Calculated properties

MgSnSTe in P4/mmm, at 1.5 GPa | MACE-MPA-0 (machine-learned potential) | volume 25.3 Å^3/atom
Hf4C3Si in P63/mmc, No. 194 | PET-MAD-S 1.6 (machine-learned potential) | ΔEf -1.02 eV per atom
SnGeSb4Te8, two-dimensional crystal | DFT-PBEsol | EA 4.23 eV
WGeSi in Fdd2 | rSCAN (remark: doubtful: it includes the strain energy of another functional's geometry) | ΔEf 0.08 eV per atom
sinoite (disilicon dinitride oxide), uniaxially strained by +2.4% along [010] | PET-OMat-S (machine-learned potential) | strain-induced change in total energy 4.872 meV atom⁻¹ | uniaxial stress σ (positive in tension) 5.294 GPa
KAuS (potassium gold sulfide) in Cmcm, No. 63, uniaxially strained by -0.8% along [001] | DFT-r2SCAN | volume 27.4 Å^3/atom; vs experiment: unstrained KAuS (Cmcm): volume = 26.89 Å³/atom (diffraction)
Cs2Pb2Br3Cl3 in R-3m, No. 166, +2% (0001) biaxial strain, out-of-plane dimension fixed | DFT-PBEsol | strain-induced change in total energy 3.945 meV atom⁻¹ | mean in-plane stress σ∥ (positive = tensile) 0.915 GPa
SnSi5 in P3m1 | PET-OMat-S (machine-learned potential) | ΔEf 0.11 eV per atom
BaS in P63/mmc, +2.4% uniaxial strain along [1-100], other dimensions held | HSE06@PBE | computed band gap 3.30 eV; vs experiment: unstrained BaS (Fm-3m): band gap = 3.78 eV
GaInY2N4 in P2/m | MACE-MPA-0 (machine-learned potential) | volume 13.1 Å^3/atom
InCrO3 (indium chromium oxide) in R3c, No. 161 | DFT-r2SCAN | largest single-site spin moment (m_max) 2.891 μB; vs experiment: InCrO3 (Pnma): ordered moment = 2.5 μB (for Cr, at 1.5 K, by neutron diffraction, on a polycrystal)
ScGaN2 in P3m1, on the lattice of ScAlN2 | GW (G0W0@PBE) | computed band gap 3.18 eV
karrooite (magnesium dititanate) in Cmcm, No. 63, at 6 GPa | rigid-ion Morse (force field) | volume 11.2 Å^3/atom; vs experiment: MgTi2O5 (Cmcm) at ambient pressure: volume = 11.37 Å³/atom (diffraction)
SrAg2Si2 (strontium silver silicide) in I4/mmm, No. 139, (001) biaxial strain, ε = +2% | PET-OMAD-S (machine-learned potential) | strain-induced change in total energy 5.396 meV atom⁻¹ | mean in-plane stress σ∥ (positive = tensile) 2.291 GPa
InBNP in R3m, No. 160 | PET-OMat-S (machine-learned potential) | lowest optical phonon frequency at Γ (imaginary shown as negative) 137.6 cm-1
Ga3AlN4 (gallium aluminum nitride) in Amm2, No. 38, uniaxially strained by +1% along [010] | DFT-PBEsol | lattice parameter along the a axis 3.163 Å | length of lattice vector b 6.382 Å | c-axis lattice parameter 8.873 Å | D_calc 5.418 g/cm^3 | average nearest-neighbour interatomic distance 1.922 Å | shortest bond length from Al to its first coordination sphere 1.904 Å
intermetallic HfZrNb4 in F-43m, No. 216 | PET-OMat-S (machine-learned potential) | compression modulus 137 GPa
La2ScAlO6 (lanthanum scandium aluminum oxide) in P4/mmm, No. 123, at 8 GPa | B3LYP | computed band gap 4.87 eV
TaWTi2Si4 (tantalum tungsten titanium silicide) in Pmm2, No. 25, (100) biaxial strain, ε = +1% | DFT-PBEsol | lattice parameter along the a axis 2.969 Å | length of lattice vector b 8.141 Å | c-axis lattice parameter 4.948 Å | D_calc 7.952 g/cm^3 | average nearest-neighbour interatomic distance 2.621 Å | shortest bond length from Ti to its first coordination sphere 2.615 Å
diarsenic triselenide in C2/m, No. 12 | PBE+D4 | volume 23.1 Å^3/atom; vs experiment: volume = 23.13 Å³/atom (diffraction)
FeB-type YNi, (100) biaxial strain, ε = +1.5% | DFT-PBEsol | computed band gap 0.00 eV
Ga2AlAs3 (gallium aluminum arsenide) in Imm2, No. 44 | DFT-PBE | directionally averaged hole effective mass (harmonic mean) 0.107 m_0
fluorite iridium(IV) oxide in Fm-3m, No. 225 | SevenNet-0 (machine-learned potential) (remark: doubtful: the cell is unstable against strain in DFT) | compression modulus 308 GPa
Mn2RuCoGe2 in P-6m2 | DFT-r2SCAN | magnetic moment per atom 1.28 Bohr magnetons per atom